DFT results

| crystal | symmetry | system | observed | functional | volume [Å³/atom] |
|---|---|---|---|---|---|
| K3W2Cl9 | R3, rhombohedral | - | K3W2Cl9 (P63/m): volume 25.86 Å³/atom (diffraction) | r²SCAN+U | 28.4 |
| SrCeF6 | Amm2, orthorhombic | - | - | r²SCAN+rVV10 | 13.5 |
| RbFe3O5 | R32 | - | - | DFT-r2SCAN | 11.9 |
| K3FeO4 | Pnma | - | volume 17.15 Å³/atom (diffraction) | r²SCAN+U | 17.0 |
| BaZn2As2 | P4/mmm | - | BaZn2As2 (Pnma): volume 23.19 Å³/atom (diffraction) | r²SCAN+rVV10 | 23.6 |
| Ba2Cr5O10 | C2/m, monoclinic | - | - | DFT-r2SCAN | 13.6 |
| LiO2 | Pnma, orthorhombic | - | LiO2 (Fm-3m): volume 8.59 Å³/atom (diffraction) | DFT-r2SCAN | 9.0 |
| Cs3Pr2AuTe4 | P-3m1 | - | - | DFT-PBE | 43.8 |
| Ti2BS | P63/mmc | no spin | - | DFT-PBE | 13.3 |
| BaTcSi | P4/nmm, tetragonal | - | - | optB86b-vdW | 24.3 |
| NaV3O8 | P21/m, monoclinic | - | - | r²SCAN+U | 12.4 |
| Be7P2Se4 | P-4m2 | - | - | DFT-r2SCAN | 15.6 |
| Y3GaGe | Pnma, orthorhombic | - | - | DFT-r2SCAN | 26.7 |
| TlAuSe | Cmcm | - | - | r²SCAN+rVV10 | 28.1 |
| Pd2Au7P | Cmmm | no spin | - | DFT-r2SCAN | 17.0 |
| NaGaGe2O6 clinopyroxene | - | - | volume 11.46 Å³/atom (293 K, diffraction) | r²SCAN+rVV10 | 11.2 |
| MgVSiO4 | Imma, orthorhombic | - | - | DFT-r2SCAN | 9.7 |
| LuMgRh4Sn2 | R-3m, rhombohedral | - | - | DFT-r2SCAN | 16.5 |
| Na2HgSnS4 | Pc | - | - | DFT-PBE | 28.2 |
| KH2PO4 | Fdd2 | - | volume 11.85 Å³/atom (diffraction) | DFT-r2SCAN | 12.1 |
| LuHf2TaO8 | P2, monoclinic | - | - | DFT-r2SCAN | 12.3 |
| BaAgBi | P63/mmc | - | volume 32.17 Å³/atom (293 K, diffraction) | r²SCAN+rVV10 | 32.7 |
| Ba3MnSbF5 | P4/nmm | - | - | r²SCAN+U | 22.0 |
| Ni2PdI6 | P-31m, trigonal | - | - | r²SCAN+rVV10 | 29.6 |
| Y4NiMn3O12 | P-1, triclinic | - | - | r²SCAN+U | 11.1 |
| Li2HfF6 | P-31m, trigonal | - | volume 11.06 Å³/atom (293 K, diffraction) | r²SCAN+rVV10 | 10.7 |
| Cs8WMo3O16 | Pm | - | - | DFT-HSE06 | 24.2 |
| VRu3C | Pm-3m, cubic | - | - | DFT-r2SCAN | 12.6 |
| Rb2PtTe2 | Immm, orthorhombic | - | - | r²SCAN+rVV10 | 34.3 |
| MnRh3C | Pm-3m | - | - | DFT-r2SCAN | 13.1 |
| Ti4Co7Ge6 | Im-3m, cubic | - | - | DFT-r2SCAN | 12.9 |
| Cs2LiAlCl6 | Fm-3m | - | - | PBE0 | 26.0 |